First-principles data

Task: estimate the r2SCAN meta-GGA result for Au2SiSe3 (P21/c, No. 14).
Answer: enthalpy of formation -0.2 eV/atom

Task: estimate the r2SCAN meta-GGA result for Ba2Zn(PO4)2 (C2/m).
Answer: enthalpy of formation -2.8 eV/atom

Q: What does r²SCAN+U give for V4O7 (P-1)?
A: The enthalpy of formation is -2.5 eV/atom.
In the lab, V4O7 (P-1) shows a formation enthalpy of -631 kcal/mol (298 K).

Task: estimate the r2SCAN meta-GGA result for TlLa3O6 (Ibca, No. 73) (ISPIN = 1).
Answer: enthalpy of formation -2.9 eV/atom

Q: What does r²SCAN+rVV10 give for Zn3MnS4 (I-42m, No. 121)?
A: The enthalpy of formation is -1.0 eV/atom.

Q: What does r2SCAN meta-GGA give for LaZnGa (P63/mmc)?
A: The enthalpy of formation is -0.6 eV/atom.

Q: What does r2SCAN meta-GGA give for Zr5Sn3 (P63/mcm, No. 193)?
A: The enthalpy of formation is -0.6 eV/atom.
Experiment gives Zr5Sn3 (P63/mcm) a formation enthalpy of -570 kJ/mol, or -0.738 eV per atom.

Q: What does r2SCAN meta-GGA give for Ho5Ir2O12 (C2/m, No. 12) (ISPIN = 1)?
A: The enthalpy of formation is -2.9 eV/atom.